{"compound": "Ge3AsTe6", "space_group": "P21/m", "method": "r²SCAN+D4", "energy of formation [eV/atom]": 0.04}
{"compound": "Ba2Ir5B4", "space_group": "Fmmm", "method": "r2SCAN", "energy of formation [eV/atom]": -0.54}
{"compound": "FeCo7", "space_group": "Im-3m", "method": "r2SCAN", "energy of formation [eV/atom]": -0.05}
{"compound": "Pb3ZnTa2O9", "space_group": "Cm", "method": "r2SCAN", "energy of formation [eV/atom]": -2.21}
{"compound": "Ca3PbTi4O12", "space_group": "Pm", "method": "r²SCAN+rVV10", "energy of formation [eV/atom]": -3.27}
{"compound": "MgPd3As", "space_group": "C2/m", "method": "r²SCAN+rVV10", "energy of formation [eV/atom]": -0.54}
{"compound": "Fe5Co24", "space_group": "I-43m", "method": "r2SCAN", "energy of formation [eV/atom]": -0.01}
{"compound": "α-CsCl", "expt.": "formation enthalpy -103.5 kcal/mol (298.15 K)", "method": "r2SCAN", "energy of formation [eV/atom]": -2.24}
{"compound": "Ta3AlB8", "space_group": "P6/mmm", "method": "r2SCAN", "energy of formation [eV/atom]": -0.52}
{"compound": "SrCu9Zn2", "space_group": "I41/amd", "method": "r2SCAN", "energy of formation [eV/atom]": -0.06}
{"compound": "η-carbide-type Ti4Ni2O", "method": "r2SCAN", "energy of formation [eV/atom]": -1.15}
{"compound": "CaMn2Ge2", "space_group": "I4/mmm", "method": "PBEsol", "energy of formation [eV/atom]": -0.33}
{"compound": "Sm7Rh3", "space_group": "P63mc", "method": "r2SCAN", "energy of formation [eV/atom]": -0.58}
{"compound": "Li2Ge2O5", "space_group": "Ccc2", "method": "HSE06", "energy of formation [eV/atom]": -1.92}
{"compound": "ScCoRu", "space_group": "Imma", "method": "r2SCAN", "energy of formation [eV/atom]": -0.34}
{"compound": "Ca4Cu", "space_group": "Cmcm", "method": "PBEsol", "energy of formation [eV/atom]": -0.04}
{"compound": "RbMo3Cl7", "space_group": "C2/c", "method": "r²SCAN+U+rVV10", "energy of formation [eV/atom]": -1.11}
{"compound": "Lu2O2Se", "space_group": "P-3m1", "method": "r2SCAN", "energy of formation [eV/atom]": -3.35}
{"compound": "CsCeCuS3", "space_group": "Cmcm", "method": "r²SCAN+rVV10", "energy of formation [eV/atom]": -1.63}
{"compound": "gamma-Zn3(PO4)2", "expt.": "Zn3(PO4)2 (phase not stated): formation enthalpy -2892 kJ/mol (298 K)", "method": "r2SCAN", "energy of formation [eV/atom]": -2.13}
{"compound": "YPdGa", "space_group": "Pnma", "method": "r²SCAN+rVV10", "energy of formation [eV/atom]": -0.95}
{"compound": "LiMnSnO4", "space_group": "Imma", "method": "r²SCAN+U", "energy of formation [eV/atom]": -2.05}
{"compound": "Sc4SbTe3", "space_group": "Cmmm", "method": "PBEsol", "energy of formation [eV/atom]": -1.14}
{"compound": "SrCdSb2", "space_group": "P4/nmm", "method": "r2SCAN", "energy of formation [eV/atom]": -0.69}
{"compound": "Sc3MoO6", "space_group": "Ia-3", "method": "HSE06", "energy of formation [eV/atom]": -3.21}
{"compound": "Cu2CdSiSe4", "space_group": "Pmn21", "method": "r²SCANh", "energy of formation [eV/atom]": -0.53}
{"compound": "TiGe2O6", "space_group": "C2/c", "method": "r2SCAN", "energy of formation [eV/atom]": -2.27}
{"compound": "CaZnO2", "space_group": "Pna21", "method": "r2SCAN", "energy of formation [eV/atom]": -2.34}
{"compound": "NaTaO3", "space_group": "R-3c", "expt.": "NaTaO3 (orthorhombic perovskite, Pnma): formation enthalpy -1378 kJ/mol (powder, 298 K, oxide melt solution calorimetry with thermochemical cycle)", "method": "B3LYP", "energy of formation [eV/atom]": -2.92}
{"compound": "Mg7Ag2", "space_group": "C2/m", "method": "r2SCAN", "energy of formation [eV/atom]": -0.07}
{"compound": "ScTa4C5", "space_group": "I4/m", "method": "r2SCAN", "energy of formation [eV/atom]": -0.79}
{"compound": "TiHg", "space_group": "P4/mmm", "method": "r2SCAN", "energy of formation [eV/atom]": -0.12}